Computed values

r2SCAN gives Sc2LiO3 [P-3m1, #164] a volume of 10.4 Å³ per atom.

r2SCAN gives Zr6CrI12 [R-3, #148] a volume of 35.8 Å³ per atom.

r2SCAN gives Y2PtB3C3Bi [R3] a volume of 15.8 Å³ per atom.

HSE06 predicts that CdBi3Ge3As5O24 [P3, #143] has a volume of 11.7 Å³ per atom.

r2SCAN+rVV10 predicts that lithium aluminum diselenide (LiAlSe2) [I-42d, #122] has a volume of 22.9 Å³ per atom.

PBEsol predicts that Ta4LiC4 [I4/m, #87] has a volume of 12.1 Å³ per atom.

r2SCAN gives PbAg4P12 [P21/c, #14] a volume of 20.5 Å³ per atom.

r2SCAN predicts that AuSbS2 [P21/c, #14] has a volume of 26.9 Å³ per atom.

r2SCAN+rVV10 predicts that Be2B3N7 [P-62m, #189] has a volume of 8.9 Å³ per atom.

r2SCAN+rVV10 predicts that Sr6Ca2YO9 [P-31m] has a volume of 15.7 Å³ per atom.

rev-vdW-DF2 predicts that AlSbSe3 [Cmc21, #36] has a volume of 27.6 Å³ per atom.

PBEsol gives TiNb4O5 [P4/mmm] a volume of 12.0 Å³ per atom.

HSE06+D3 predicts that C10H17 [P-1] has a volume of 7.7 Å³ per atom.

r2SCAN gives Cu6HfTaTe7I [R3m] a volume of 27.3 Å³ per atom.

r2SCAN predicts that wurtzite boron monophosphide has a volume of 11.7 Å³ per atom. Measurements on BP (F-43m) find a volume of 11.77 Å³/atom (diffraction).

r2SCAN+rVV10 gives LuSi3O [P-3m1] a volume of 17.6 Å³ per atom.

r2SCAN+rVV10 predicts that Ga4Cd3Ag3Te10 [R32, #155] has a volume of 29.9 Å³ per atom.

r2SCAN gives Ag2ZnSiO4 [P21] a volume of 13.1 Å³ per atom. Experimentally, Ag2ZnSiO4 (Pc) has a volume of 12.98 Å³/atom (diffraction).

r2SCAN gives beta-NiMn a volume of 12.5 Å³ per atom. Measurements on NiMn (Pm-3m) find a volume of 13.23 Å³/atom (diffraction).

r2SCANh predicts that Cu3SiSe3 [R-3, #148] has a volume of 21.0 Å³ per atom.

r2SCAN predicts that AuNa3B3H3 [Im-3, #204] has a volume of 18.2 Å³ per atom.

r2SCAN+rVV10 predicts that Y3Te2Se2 [C2/m] has a volume of 30.1 Å³ per atom.

r2SCAN gives Al9Rh3Lu2 [Cmcm, #63] a volume of 16.2 Å³ per atom.

r2SCAN predicts that ZnHg2Te3 [Cmc21, #36] has a volume of 32.9 Å³ per atom.